Calculated properties

As measured, ZnSiAs2 (I-42d) has a band gap of 1.74 eV (chalcopyrite, 300 K). chalcopyrite zinc silicon arsenide (I-42d, No. 122) was studied in HSE06@PBE, where its calculated band gap equals 1.76 eV.
Within hybrid DFT (HSE06), Sc5InN6 (P2/m, No. 10) (+2.4% biaxial strain in (001), no Poisson relaxation) is found to have a calculated band gap of 1.52 eV.
Within DFT (PBEsol), Zr3TiO8 (I-42m) (-1% biaxial strain in the (110) plane) is found to have a calculated band gap of 3.33 eV.
Experimentally, HfNCl (R-3m) has a band gap of 3.5 eV (β, indirect, approximate). Within PBE+D3(BJ), hafnium nitride chloride (HfNCl) (R-3m, No. 166) is found to have a calculated band gap of 2.18 eV.
A sheet of MoO3 (-0.75% biaxial strain in its plane) was studied in DFT (PBE), where its calculated band gap equals 1.75 eV.
Experiment gives unstrained Bi2Te2S (R-3m) a band gap of 0.22 eV (polycrystal, from the Seebeck coefficient against temperature). Within PBEsol+D3(BJ), Bi2Te2S (R-3m, No. 166) (+3.6% biaxial strain in (0001), no Poisson relaxation) is found to have a calculated band gap of 0.00 eV.
GaBP2 (R3m, No. 160) (under uniaxial strain of -1% in the [0001] direction) was studied in DFT (PBE), where its calculated band gap equals 0.47 eV.
Measurements on unstrained BN (hexagonal, P63/mmc) find a band gap of 6.4 eV (approximate). Within HSE06@PBE, w-boron nitride (under uniaxial strain of +1.5% in the [0001] direction) is found to have a calculated band gap of 6.55 eV.
PbHgZn6S8 (P3m1, No. 156) (in the unit cell of CdHgZn6S8) was studied in DFT (LDA), where its calculated band gap equals 0.31 eV.
BAlN2 (P4/mmm, No. 123) was studied in DFT (PBE), where its calculated band gap equals 0.00 eV.
LaMoGe3 (P63/mmc, No. 194) was studied in DFT (PBE), where its calculated band gap equals 0.00 eV.
Experimentally, unstrained WS2 (P63/mmc) has a band gap of 1.4 eV (indirect, bulk). tungstenite (tungsten disulfide) (P63/mmc, No. 194) (under uniaxial strain of -0.75% in the [11-20] direction) was studied in GW (G0W0@PBE), where its calculated band gap equals 1.50 eV.
hydrogen chloride (HCl) (I4mm, No. 107) (2 GPa) was studied in DFT (LDA), where its calculated band gap equals 3.90 eV.
In the lab, GaN (P63mc) shows a band gap of 3.4 eV (wurtzite, at Γ). hexagonal gallium nitride was studied in WC, where its calculated band gap equals 1.80 eV.
In the lab, CaCuP (hexagonal, planar Cu-P sheets, P63/mmc) shows an optical gap of 2.5 eV (film, optical transmission and reflection). Within vdW-DF-cx, CaCuP (P63/mmc, No. 194) ((0001) in-plane biaxial strain of +0.5%) is found to have a calculated band gap of 0.00 eV.
Within PBE0@PBE, lithium calcium silicate (Li2CaSiO4) (P3121, No. 152) is found to have a calculated band gap of 7.45 eV.
TaRu3 (P63/mmc, No. 194) was studied in SCAN, where its calculated band gap equals 0.00 eV.
Mo2SeTe3 (P3m1, No. 156) was studied in GW (G0W0@LDA) (remark: doubtful), where its calculated band gap equals 0.90 eV.
Ga2Al3PSb4 (R3m, No. 160) (+2% biaxial strain in (0001), no Poisson relaxation) was studied in DFT (LDA), where its calculated band gap equals 0.00 eV.
Experiment gives unstrained NaNO2 (Imm2) an optical gap of 3.14 eV (293.15 K, optical absorption edge). NaNO2 (Imm2) (-3.6% biaxial strain in the (100) plane) was studied in DFT (LDA), where its calculated band gap equals 2.30 eV.
LiBeAs (P4/nmm, No. 129) ((110) in-plane biaxial strain of +1.5%) was studied in revPBE, where its calculated band gap equals 1.47 eV.
MoWTe4 (P-3m1, No. 164) was studied in r2SCAN+rVV10, where its calculated band gap equals 0.83 eV.
InGa2As3 (C222, No. 21) was studied in DFT (PBE), where its calculated band gap equals 0.00 eV.
Within DFT (PBEsol), MgAl2ZrO6 (R32) (at 4.5 GPa) is found to have a calculated band gap of 3.70 eV.
Ba4HfZrTi2O12 (I4/mmm, No. 139) was studied in DFT (LDA), where its calculated band gap equals 2.27 eV.
Hg6S3SeTe2 (P3m1, No. 156) was studied in PW91, where its calculated band gap equals 0.00 eV.
Experiment gives unstrained In2Ge2O7 (C2/m) a band gap of 4.43 eV. thortveitite-type indium germanate (C2/m, No. 12) (under uniaxial strain of -0.5% in the [001] direction) was studied in DFT (PBEsol), where its calculated band gap equals 1.99 eV.
Within TPSS, TiPdSi2 (Pmn21, No. 31) is found to have a calculated band gap of 0.00 eV.
Experiment gives MgZn3O4 (alloy, P63mc) a band gap of 3.83 eV (film, optical absorption). MgZn3O4 (Amm2, No. 38) was studied in HSE06@PBE, where its calculated band gap equals 2.99 eV.
VHfSSe3 (P3m1) (+2% uniaxial strain along [11-20], other dimensions held) was studied in PBE+D3(BJ), where its calculated band gap equals 0.00 eV.
A sheet of Bi2SeTe2 was studied in HSE06@PBE, where its calculated band gap equals 1.48 eV.
In the lab, HfTiO4 (orthorhombic, Pbcn) shows an optical gap of 3.42 eV (nanostructure, nanocrystalline sputtered film, allowed indirect transition, optical transmission). hafnium titanate (HfTiO4) (I-4m2, No. 119) ((001) in-plane biaxial strain of -1%) was studied in hybrid DFT (HSE06), where its calculated band gap equals 3.91 eV.